IrBaLiH6 [R3m, no. 160] was studied in r²SCAN, where its volume equals 12.8 Å³/atom.
In experiments on AsPO4 (Pnma), the volume is 12.71 Å³/atom (diffraction). AsPO4 [P1, no. 1] was studied in HSE06, where its volume equals 13.8 Å³/atom.
Within r²SCAN, Hf2N [P-3m1] is found to have a volume of 15.5 Å³/atom.
Within r²SCAN, NiFeSi2 [P21, no. 4] is found to have a volume of 10.8 Å³/atom.
Within r2SCAN+U+rVV10, Ba3NiO4 [Immm] is found to have a volume of 17.3 Å³/atom.
MgZrF6 [Fm-3m] was studied in r²SCAN, where its volume equals 15.9 Å³/atom.
LiMg2Zn2P3 [Cm] was studied in r²SCAN, where its volume equals 18.6 Å³/atom.
Within rev-vdW-DF2, MgK2F4 [I4/mmm, no. 139] is found to have a volume of 14.9 Å³/atom.
graphane (CH) [P-3m1, no. 164] was studied in r²SCAN, where its volume equals 6.8 Å³/atom.
Within r²SCAN, Al2SrGe2 [P-3m1, no. 164] is found to have a volume of 23.1 Å³/atom.
NaAs4O6Cl [C2/m, no. 12] was studied in r2SCAN+rVV10, where its volume equals 16.6 Å³/atom.
Within r²SCAN, Cs6HgC48 [P6/mmm] is found to have a volume of 14.0 Å³/atom.
Pb2AlHf5 [I4/mcm, no. 140] was studied in r2SCAN+rVV10, where its volume equals 21.3 Å³/atom.
Within r2SCAN+rVV10, GaPbI5 [P4/n, no. 85] is found to have a volume of 42.0 Å³/atom.
Within PBE, PtAl [P-6m2] is found to have a volume of 15.3 Å³/atom.
Within r²SCAN, TlNbZrC [P-3m1, no. 164] is found to have a volume of 17.3 Å³/atom.
LaPtIn [P-62m] was studied in r²SCAN, where its volume equals 24.0 Å³/atom.
ZnCuLuS3 [R3m, no. 160] was studied in r²SCAN, where its volume equals 20.8 Å³/atom.
Within LDA, NbSn2S2 [R3m, no. 160] is found to have a volume of 21.0 Å³/atom.
Li3IBr2 [Cmc21] was studied in r²SCAN, where its volume equals 27.5 Å³/atom.
TaNS [R-3m, no. 166] was studied in r2SCAN+rVV10, where its volume equals 15.5 Å³/atom.
KInS2O8 [R-3, no. 148] was studied in r²SCAN, where its volume equals 13.7 Å³/atom.
Within r2SCAN+rVV10, ThKSe4 [Cmmm, no. 65] is found to have a volume of 29.9 Å³/atom.
Bi2TlKS4 [Imma, no. 74] was studied in r2SCAN+rVV10, where its volume equals 26.5 Å³/atom.